According to DFT (LDA), CsCl-type cesium bromide in #221 (under biaxial strain of -2.4% in the (110) plane) (remark: without LO-TO splitting) has a highest zone-center phonon frequency of 103 cm-1. When unstrained CsBr (Pm-3m) is measured, the highest zone-centre phonon is 76.39 cm⁻¹ (measured phonon dispersion). At the DFT (PBEsol) level, a free-standing 2D crystal of Hf3 S5 Se1 (+0.75% equibiaxial in-plane strain) (remark: without LO-TO splitting) shows a highest zone-center phonon frequency of 315 cm-1. According to PET-OMAD-S (machine-learned potential), a sheet of GaS (+1.5% uniaxial strain in its plane, at right angles to a shortest lattice vector) (remark: without LO-TO splitting) has a highest zone-center phonon frequency of 352 cm-1. At the DFT (PBE) level, AgAl5S8 (silver aluminum sulfide) in #216 (remark: without LO-TO splitting) shows a highest zone-center phonon frequency of 455 cm-1. At the MACE-MPA-0 (machine-learned potential) level, VNbO4 in P-4m2 (remark: without LO-TO splitting) shows a highest zone-center phonon frequency of 616 cm-1. According to SevenNet-l3i5 (machine-learned potential), MnPt2Ni9 in P-3m1 (remark: without LO-TO splitting) has a highest zone-center phonon frequency of 264 cm-1. According to MACE-MPA-0 (machine-learned potential), Pb2SnTiO6 (lead tin titanium oxide) in #225 (remark: without LO-TO splitting) has a highest zone-center phonon frequency of 746 cm-1. According to DFT (PBE), the Fe-Ni compound FeNi in #123 (using the FePd cell parameters) (remark: without LO-TO splitting) has a highest zone-center phonon frequency of 175 cm-1. According to DFT (PBEsol), ordered Si0.5Ge0.5 in #156 ([0001] axis strained uniaxially by -1%) (remark: without LO-TO splitting) has a highest zone-center phonon frequency of 479 cm-1. Experiment gives Si0.5Ge0.5 (diamond-type random alloy, Fd-3m) a highest zone-centre phonon of 490 cm⁻¹ (film, 300 K, Raman scattering). According to PW91, rutile manganese(II) fluoride in #136 (under biaxial strain of +1.2% in the (001) plane) (remark: not the ground state; without LO-TO splitting) has a highest zone-center phonon frequency of 460 cm-1. As measured, unstrained MnF2 (rutile, P42/mnm) has a highest zone-centre phonon of 476 cm⁻¹ (single crystal, 298 K, B2g, highest Raman-active mode; infrared modes not listed, Raman scattering). At the DFT (r2SCAN) level, cubic tin(II) telluride (under biaxial strain of -3% in the (001) plane) (remark: without LO-TO splitting) shows a highest zone-center phonon frequency of 36 cm-1. As measured, unstrained SnTe (rock salt, Fm-3m) has a zone-centre TO phonon of 3.2 meV, or 25.8 cm⁻¹ (4 K). According to DFT (PBE), ordered Cd0.5Hg0.5S in #156 ([0001] axis strained uniaxially by -2%) (remark: without LO-TO splitting) has a highest zone-center phonon frequency of 286 cm-1. At the DFT (PBEsol) level, tungsten digermanide in #139 (remark: without LO-TO splitting) shows a highest zone-center phonon frequency of 269 cm-1. At the PET-OMAD-S (machine-learned potential) level, the Ti-Mo-Cu compound TiMoCu6 in #25 (remark: without LO-TO splitting) shows a highest zone-center phonon frequency of 274 cm-1. According to DFT (PBEsol), 3C-silicon carbide in #216 (under biaxial strain of +0.5% in the (001) plane) (remark: without LO-TO splitting) has a highest zone-center phonon frequency of 781 cm-1. In the lab, unstrained SiC (3C (zinc blende), F-43m) shows a highest zone-centre phonon of 797.5 cm⁻¹ (292 K, FTIR reflectance). According to PET-OMat-S (machine-learned potential), C5 Si3 in #215 (remark: without LO-TO splitting) has a highest zone-center phonon frequency of 877 cm-1. At the PET-MAD-S 1.6 (machine-learned potential) level, Al1 As1 In1 N1 in #25 (remark: doubtful: it relaxed to a cell whose proportions differ from the given one's by over 8%; without LO-TO splitting) shows a highest zone-center phonon frequency of 562 cm-1. At the DFT (PBE) level, ordered Mg0.25Hg0.25Zn0.5Te in #115 (remark: without LO-TO splitting) shows a highest zone-center phonon frequency of 270 cm-1. At the PET-OMat-S (machine-learned potential) level, Al1 As5 In4 P1 Ti1 in #8 (remark: without LO-TO splitting) shows a highest zone-center phonon frequency of 314 cm-1. At the SevenNet-l3i5 (machine-learned potential) level, Cd3 Se1 Te2 in #186 (remark: without LO-TO splitting) shows a highest zone-center phonon frequency of 168 cm-1. At the PET-MAD-S 1.6 (machine-learned potential) level, Al1 In2 P1 Sb2 in #12 (remark: without LO-TO splitting) shows a highest zone-center phonon frequency of 454 cm-1. At the GFN1-xTB (tight binding) level, Si2GeSn in P3m1 (+2% biaxial strain in the (0001) plane, other dimensions held) (remark: without LO-TO splitting) shows a highest zone-center phonon frequency of 358 cm-1. At the SevenNet-l3i5 (machine-learned potential) level, LaBiAl2O6 in I-42m (remark: without LO-TO splitting) shows a highest zone-center phonon frequency of 717 cm-1. At the DFT (PBEsol) level, Ge1 O3 Ti1 in #221 (remark: without LO-TO splitting) shows a highest zone-center phonon frequency of 579 cm-1.